Formula; Symmetry; System; Theory; Remark; Result; measured
LaSbRu2O6; R32; -; DFT (PBE); -; "density of states within about 0.2 eV of the Fermi level 0.538 states/eV per atom; spin polarisation near the Fermi level -65.47 %; largest spin moment on one atom 0.717 μB"; -
HfO9Sr3Ti2; Cmmm; (001) in-plane biaxial strain of +2%; MACE-MPA-0 (machine-learned potential); -; volume 13.3 Å³ per atom; -
GaSSeTl; -; freestanding sheet; DFT (PBE); -; calculated smallest direct gap 1.455 eV; -
Hg3Te8Zn5; P3m1; -; Stillinger-Weber (force field); -; lowest optical phonon at the zone centre (negative if imaginary) 16.34 cm⁻¹; -
AuNi7; P4/mmm; under biaxial strain of -4.5% in the (001) plane, other dimensions fixed; DFT (PBE); -; net magnetic moment 0.48 μB per atom; -
AsGa3In4P6; Cm; [010], [100] shear strain component = +3.38%; DFT (r2SCAN); -; calculated band gap 1.11 eV; -
Au2Ge2Te5; P-3m1; -; DFT-LDA; -; calculated band gap 0.00 eV; -
BiGeSb3Te7; P3m1; -; HSE06@PBE; doubtful: the step to a band edge, which was taken from another method's bands, may not hold here; calculated smallest direct gap 0.337 eV; -
C2HfSi; P3m1; (11-20) in-plane biaxial strain of -0.5%; DFT (PBE); doubtful; static dielectric constant 18.6; -
In3GaN4; P-43m; -; DFT (PBE); -; volume 14.9 Å³ per atom; -
Zr3Fe4Sb2; P-62m; -; SCAN; doubtful: the average over energy may be far from the value at the Fermi level itself, and can even change the other way; density of states within about 0.2 eV of the Fermi level 0.760 states/eV per atom; -
AlGaInN3; P3m1; -; PET-OMat-S (machine-learned potential); -; formation energy -0.25 eV per atom; -
indium monoantimonide-I; -; -; SevenNet-l3i5 (machine-learned potential); -; bulk modulus 38 GPa; bulk modulus 46 GPa (zincblende)
Cd6S2Se3Te; P31m; +2.4% [0001] uniaxial strain, lateral dimensions fixed; DFT (PBEsol); -; "energy relative to the unstrained cell 3.615 meV/atom; uniaxial stress, positive in tension 1.977 GPa"; -
GST225; Cm; uniaxial strain ε = -1.5% along [001]; DFT (PBE); -; "energy relative to the unstrained cell 1.370 meV/atom; uniaxial stress, positive in tension -0.920 GPa"; -
spinel cadmium indium oxide; Fd-3m; -; DFT-LDA; -; mean electron effective mass 0.13 electron masses; -
Co3NiSi8; I4/mmm; uniaxial strain ε = +1.5% along [110]; DFT (PBE); -; "lattice constant a 5.407 Å; lattice constant c 10.66 Å; density 4.906 g/cm³; mean distance to the nearest neighbour 2.320 Å; shortest distance from Co to its first shell of neighbours 2.317 Å; longest distance from Co to its first shell of neighbours 2.330 Å"; -
Al4CuRu; P4/mmm; (110) in-plane biaxial strain of +0.75%; DFT (PBE); -; "density of states within about 0.2 eV of the Fermi level 0.350 states/eV per atom; energy relative to the unstrained cell 1.123 meV/atom; mean in-plane stress, positive in tension 1.430 GPa"; -
rhombohedral elemental antimony; R-3m; uniaxial strain ε = +1.5% along [0001]; DFT (PBE); -; lowest optical phonon at the zone centre (negative if imaginary) 109.1 cm⁻¹; -
alpha-elemental tin; -; -; DFT-LDA; -; "density of states within about 0.2 eV of the Fermi level 0.029 states/eV per atom; shear modulus (Hill average) 27.71 GPa; Young's modulus (Hill average) 69.15 GPa; elastic constant C11 72.22 GPa; elastic constant C12 32.37 GPa; elastic constant C44 34.57 GPa"; "C11 69 GPa (cubic, single crystal), C12 29.3 GPa (gray tin), C44 36.2 GPa (inelastic neutron scattering); Sn (I41/amd): shear modulus 20 GPa, Young's modulus 45 GPa (approximate)"
Bi2MnSe4; C2/m; -; DFT (PBE); -; largest spin moment on one atom 4.689 μB; ordered moment 3.45 μB (single crystal, for Mn, 4.2 K, single-crystal neutron diffraction)
PbHf2SiO8; P2; -; MS2; -; mean electron effective mass 0.67 electron masses; -
antiperovskite BiCa3N; -; -; DFT (PBEsol); -; volume 22.8 Å³ per atom; volume 23.36 Å³/atom (diffraction)
Ni3Ga2Sn2; Cm; +1% uniaxial strain along [100]; MACE-MPA-0 (machine-learned potential); -; "energy relative to the unstrained cell 0.421 meV/atom; uniaxial stress, positive in tension 0.830 GPa"; -
AsNbS4; Cm; -; DFT (PBEsol); -; density of states within about 0.2 eV of the Fermi level 0.131 states/eV per atom; -
YAl4BN6; P3m1; at 12 GPa; DFT-LDA; doubtful; mean electron effective mass 1.67 electron masses; -
O5Pb2SnZn; P3m1; (0001) in-plane biaxial strain of +0.8%; rev-vdW-DF2; -; "lattice constant a 3.378 Å; lattice constant c 14.67 Å; density 7.772 g/cm³; mean distance to the nearest neighbour 2.165 Å; shortest distance from Sn to its first shell of neighbours 2.141 Å; longest distance from Sn to its first shell of neighbours 2.204 Å"; -
CdGa4O8Zn; F-43m; +2.4% [110] uniaxial strain, lateral dimensions fixed; DFT (PBE); -; mean electron effective mass 0.21 electron masses; -
In4P2AsSb; Pm; -0.75% uniaxial strain along [001]; DFT (r2SCAN); -; volume 28.6 Å³ per atom; -
AsGa4N3; P3m1; uniaxial strain ε = -3% along [1-100]; GFN1-xTB (tight binding); -; volume 15.4 Å³ per atom; -
Heusler MnRu2Si; Fm-3m; -; DFT (PBE); -; "density of states within about 0.2 eV of the Fermi level 0.594 states/eV per atom; mean Fermi velocity 2.935 10⁵ m/s; spin polarisation near the Fermi level 95.23 %; largest spin moment on one atom 2.891 μB"; -
α-RuP4; P21/c; -; DFT (r2SCAN); -; "lattice constant a 4.697 Å; lattice constant b 4.685 Å; lattice constant c 7.117 Å; density 4.837 g/cm³; mean distance to the nearest neighbour 2.210 Å; β of the conventional cell 99.49 °"; density 4.86 g/cm³ (r (CdP4 type), 298 K, X-ray density)